Simulation summary

Task: estimate the PBE0 result for AuI3Rb [#12].
Answer: E_form -0.77 eV atom⁻¹

Q: What does r²SCAN give for Zr2Co [I4/mcm]?
A: The E_form is -0.16 eV atom⁻¹.
Measurements on it find a formation enthalpy of -79.19 kJ/mol (298 K, direct synthesis calorimetry).